Computed values

We ran PBEsol on RhRu6Pt (space group P-6m2) and found that its bulk modulus B is 336 GPa.
Measurements on unstrained Mn3P (I-4) find a volume of 12.13 Å³/atom (diffraction). When Mn3P (space group Cmcm) (-0.8% uniaxial strain parallel to [010]) is calculated with PBEsol, the average volume per atom is 11.0 Å3/atom.
We ran PBEsol on TlSbF6 (space group R-3) and found that its bulk modulus B is 17 GPa.
When In4AsPSb2 (space group I-4) is calculated with HSE06, the average volume per atom is 30.8 Å3/atom.
Experimentally, HfTe5 (Cmcm) has a volume of 32.95 Å³/atom (diffraction). We ran r2SCAN+D3(BJ) on HfTe5 (space group Cmcm) and found that its average volume per atom is 33.5 Å3/atom.
When Fe4Co2PtNi3 (space group Amm2) (at 9 GPa) is calculated with r2SCAN, the density of states N(E) averaged over approximately EF ± 0.2 eV is 0.651 states/eV per atom, the spin polarization ratio near the Fermi energy is -61.46 % and the maximum local spin moment is 3.010 μB.
When O3-NaCoO2 (space group R-3m) is calculated with CHGNet 0.3.0 (machine-learned potential), the average volume per atom is 9.8 Å3/atom.
We ran HSE06 on FeCo3 (space group P63/mmc) and found that its calculated bandgap energy is 0.00 eV.
We ran AM05 on Zr4BN3 (space group Pm-3m) and found that its density of states N(E) averaged over approximately EF ± 0.2 eV is 0.313 states/eV per atom.
We ran PBEsol+SOC on BeCd2Se2Te (space group P3m1) (using the BeZn2Se2Te cell parameters) and found that its conduction-band effective mass is 0.12 m0.
When Cd2Zn2Hg2S3Se3 (space group P1) (P1 ordered phase, 75% dissimilar pairs) is calculated with MACE-MPA-0 (machine-learned potential), the Voigt–Reuss–Hill shear modulus is 17.27 GPa, the modulus of elasticity (Hill average) is 46.27 GPa, the max. Γ phonon freq. (computed cell) is 271.7 1/cm, the relative energy E_rel (reference: Cm ordering) is -9.639 meV atom⁻¹, the isotropic Poisson ratio (VRH) is 0.339 and the longitudinal sound speed in the polycrystalline material is 3.506 km s⁻¹.
When YLu2TaO7 (space group Cmcm) ((001) in-plane biaxial strain of +1.5%) is calculated with PBEsol, the average volume per atom is 12.9 Å3/atom.
When C14H22Cl2Cu2N4O2 (space group P-1) (at 2 GPa) is calculated with DD-RSH-CAM, the calculated bandgap energy is 2.47 eV.
When Yb2PdPtSb2 (space group P-4m2) is calculated with r2SCAN, the average volume per atom is 23.7 Å3/atom.
We ran LDA on Ge3Cl2Br4 (space group P-3m1) ((0001) in-plane biaxial strain of +3.6%) and found that its conduction-band effective mass is 0.46 m0.
We ran PBEsol on AgNaIn2Te4 (space group Fmm2) and found that its average volume per atom is 34.9 Å3/atom.